Task: estimate the r²SCAN+rVV10 result for GdBrCl2 in Cm.
Answer: density 3.91 g/cm³, energy above competing phases 56 meV/atom and cohesive energy 4.54 eV/atom

Q: What does r²SCAN give for hexagonal BP in P6_3mc?
A: The density is 2.97 g/cm³ and the cohesive energy is 5.27 eV/atom.
In experiments on BP (F-43m), the cohesive energy is 5.14 eV per atom (with the zero-point energy taken out). In experiments on BP (cubic, F-43m), the density is 2.97 g/cm³ (theoretical density).

Q: What does r²SCAN give for ThUSi in P21/m?
A: The largest atomic moment is 1.70 μB, the magnetisation is 0.33 T, the size of the spin polarisation at Fermi level is 35 % and the lead of parallel spins over the best other order is 14.1 meV per magnetic atom.

Task: estimate the band alignment in G0W0 (on r²SCAN's bands) result for the (010) surface of MgTeO4 in P2/c.
Answer: ionisation energy by G0W0 at the most stable face 9.09 eV and electron affinity by G0W0 4.54 eV

Task: estimate the PET-MAD (on structures that it relaxed, not DFT) result for the orthorhombic SnNi2Dy2 (1 1 2) surface in Immm.
Answer: barrier to splitting gaseous N2 by a learned potential, which relaxed the structures 0.07 eV and barrier to splitting adsorbed N2 by a learned potential, which relaxed the structures 1.21 eV

Task: estimate the r²SCAN result for hexagonal Ga2W5C4 in P-6m2.
Answer: density 13.83 g/cm³, energy above competing phases 58 meV/atom, cohesive energy 7.00 eV/atom and states at Fermi level 0.25 per eV per atom

Q: What does VASP (RPBE) give for a layer of Ni3Pd on the (111) face of nickel (strain +2%, temperature 170 °C)?
A: The lowest exchange energy with the second layer is 0.56 eV, the CO adsorption energy is -1.38 eV, the C-O stretch of atop CO is 2037 cm⁻¹ and the CO coverage is 0.49 ML.

Task: estimate the GGA-PBE result for the cubic IrSrBa (1 1 1) surface in F-43m.
Answer: surface energy 0.40 J/m²

Task: estimate the r²SCAN+rVV10 result for rock-salt InN in Fm-3m.
Answer: volume 12.5 Å³ per atom
Measurements on InN (P63mc) find a volume of 15.39 Å³/atom (diffraction).

Task: estimate the DFT code (PBE) result for Pd3Ag/Ir(111) at −0.5% strain, 180 °C.
Answer: lowest exchange energy with the second layer 1.11 eV, CO adsorption energy -1.46 eV, M-CO stretch of atop CO 438 cm⁻¹ and C-O stretch of atop CO 2052 cm⁻¹

Q: What does r²SCAN+rVV10 give for tetragonal LaOF?
A: The density is 6.03 g/cm³, the energy above competing phases is -52 meV/atom and the cohesive energy is 6.85 eV/atom.
Measurements on LaOF (CaF2 type, Fm-3m) find a density of 6 g/cm³ (X-ray density from lattice constants, X-ray diffraction).

Q: What does r²SCAN+rVV10 give for triclinic Sb2Te5O16F8 in P-1?
A: The formation energy is -1.46 eV per atom.

Task: estimate the r²SCAN result for orthorhombic AlMgLaS4 in Ama2.
Answer: density 3.30 g/cm³, energy above competing phases 20 meV/atom and cohesive energy 4.85 eV/atom

Task: estimate the DFT code (PBEsol) result for Si: silicon with 2 B added and 3 Si removed, structure ea255c.
Answer: energy from the start 0.50 eV

Task: estimate the r²SCAN result for orthorhombic ZnSr in Pnma.
Answer: volume 31.4 Å³ per atom

Task: estimate the rev-vdW-DF2 result for monoclinic ZrTe3 in P2_1/m.
Answer: calculated band gap 0.00 eV
When it is measured, the band gap is 0 eV (monoclinic, a metal, no gap).